* hexagonal americium tribromide (#176): LDA+U magnetic moment 1.50 μB/atom
* tetragonal Fe5B2Si (#140), at 12 GPa: GGA-PBEsol magnetic moment 0.90 μB/atom [measured: Fe5B2Si (I4/mcm): net moment = 1.13 μB/atom (at 5 K, from the magnetisation in 5 T, on a polycrystal)]
* hexagonal Ni2Mo3O8 (#186), uniaxial [0001] strain of -1%: r²SCAN (remark: doubtful: a label or description may not fit the structure that was computed) magnetic moment 0.31 μB/atom
* Zr2MnS4 (Fd-3m), spins ferromagnetic: GGA-PBEsol magnetic moment 0.59 μB/atom
* tetragonal Ca2NiO3F (#129): DFT-LDA magnetic moment 0.13 μB/atom
* tetragonal URh2Ge2 (#139): HSE magnetic moment 0.00 μB/atom
* VSe (P63/mmc): DFT-LDA (remark: not the ground state) magnetic moment 1.30 μB/atom
* rhombohedral Na2MnTeO6 (#146), ferromagnetically ordered: M08-HX magnetic moment 0.30 μB/atom
* Mn6NiAs2 (P-62m): HISS magnetic moment 3.11 μB/atom
* rhombohedral CoAg (#166), (0001) in-plane biaxial strain of +1.6%: optB86b-vdW+SOC magnetic moment 0.84 μB/atom
* cubic VPt7 (#225), at 8 GPa: LAK (remark: doubtful) magnetic moment 0.12 μB/atom
* tetragonal TiCo4Pt3 (#139), at 9 GPa: WC magnetic moment 0.64 μB/atom
* tetragonal Hf4FeZn3 (#123), ferromagnetically ordered: r²SCAN magnetic moment 0.06 μB/atom
* TiFePb (Cmcm): v2-sregTM magnetic moment 0.01 μB/atom
* tetragonal TaMn2Ga (#123), +3.6% biaxial strain in (001), no Poisson relaxation: r²SCAN (remark: doubtful: the cells may be in different spin or electronic states, so their differences needn't come from the stated change) magnetic moment 1.11 μB/atom
* cubic triiron aluminide (#225), +2% biaxial strain in (111), no Poisson relaxation: PBEsol+SOC magnetic moment 1.49 μB/atom [measured: unstrained Fe3Al (Fm-3m): saturation moment per atom = 1.3 μB]
* cubic americium dioxide (#225), (001) in-plane biaxial strain of +0.75%: r²SCAN magnetic moment 1.67 μB/atom
* K2MnBr4 (I4/mmm), on the lattice of Rb2MnBr4: GGA-PBEsol magnetic moment 0.71 μB/atom
* tetragonal Sc5CoGa4 (#123), (001) in-plane biaxial strain of -3%: GGA-PBEsol magnetic moment 0.05 μB/atom
* tetragonal oxygen (#136), at 6 GPa: sX-LDA magnetic moment 1.00 μB/atom
* trigonal Fe6SiN2 (#162), at 15 GPa: optB86b-vdW magnetic moment 0.81 μB/atom
* orthorhombic MnIr3Pd (#44): r²SCAN (remark: not the ground state) magnetic moment 0.57 μB/atom
* tetragonal Rh2CoAl2 (#139): TASK magnetic moment 0.55 μB/atom
* MgMn4Se2Te3 (I-4m2), spins alternating (100) planes: HSE magnetic moment 0.00 μB/atom